Computed values

crystal & space group & functional & volume [Å³/atom] & measured \\
\hline
SnLaNaSe$_4$ & Ama2, no. 40 & r²SCAN+rVV10 & 27.9 & - \\
Zr$_6$MnI$_{12}$ & R-3, no. 148 & r²SCAN+rVV10 & 33.6 & - \\
SbAsF$_6$ & Fdd2, no. 43 & DFT (r2SCAN) & 16.8 & - \\
NbCuBr$_3$Cl$_3$ & R3, no. 146 & r²SCAN+D4 & 27.5 & - \\
SrPt3Sb & P4mm & DFT (r2SCAN) & 21.3 & - \\
WSeBr4 & P21 & r²SCAN+rVV10 & 30.0 & - \\
CaB2S4 & I-4 & r²SCAN+rVV10 & 17.6 & - \\
Ba2PbWO6 & C2/m & hybrid DFT (HSE06) & 16.1 & - \\
AuCa$_3$N & Pm-3m, no. 221 & DFT (r2SCAN) & 22.2 & volume 22.42 Å³/atom (diffraction) \\
LaBeSi & P-6m2 & DFT (r2SCAN) & 20.4 & - \\
Zn(HCO$_2$)$_2$ & Imm2, no. 44 & DFT (r2SCAN) & 10.5 & - \\
ScTlO$_2$ & R-3m, no. 166 & r²SCAN+rVV10 & 14.4 & - \\
Sn$_2$PbBaO$_6$ & Imm2, no. 44 & hybrid DFT (HSE06) & 13.9 & - \\
Ru$_2$LaCP & Cmcm, no. 63 & DFT (r2SCAN) & 15.6 & - \\
AuPd & I4$_1$/amd, no. 141 & DFT (r2SCAN) & 16.2 & - \\
KNaSc2O4 & R-3m & DFT (PBEsol) & 12.5 & - \\
BeV$_2$C$_2$ & P6$_3$/mmc, no. 194 & DFT (LDA) & 8.0 & - \\
HfNiSb & Pnma & DFT (r2SCAN) & 17.4 & - \\
ZnCdOF$_2$ & R3m, no. 160 & rev-vdW-DF2 & 14.0 & - \\
AcGaO3 & Cmcm & hybrid DFT (HSE06) & 16.0 & - \\
lithium tetrasilicate & R3, no. 146 & DFT (r2SCAN) & 14.0 & - \\
Hf$_2$BSe MAX phase & - & DFT (LDA) & 16.0 & - \\
V6IrSi & Pm-3 & DFT (r2SCAN) & 13.1 & - \\
MoAlInO$_6$ & P321, no. 150 & r²SCAN+U & 10.8 & - \\
tetragonal yttrium dicarbide & - & DFT (PBE) & 14.0 & volume 13.95 Å³/atom (diffraction) \\
NbSiTe & P4/nmm, no. 129 & vdW-DF3-opt2 & 20.8 & - \\
Tl2W2O7 & Amm2 & r²SCAN+rVV10 & 14.8 & - \\
CuPS3 & P42/mnm & DFT (r2SCAN) & 21.1 & - \\
GaAlN2 & Pmc21 & hybrid DFT (HSE06) & 10.9 & - \\
CuNaCO$_3$ & P2$_1$/m, no. 11 & DFT (r2SCAN) & 11.4 & - \\
macedonite (lead titanate) & - & hybrid DFT (HSE06) & 13.6 & volume 12.63 Å³/atom (diffraction) \\
TlRbS$_2$ & I4/mcm, no. 140 & r²SCAN+rVV10 & 27.5 & - \\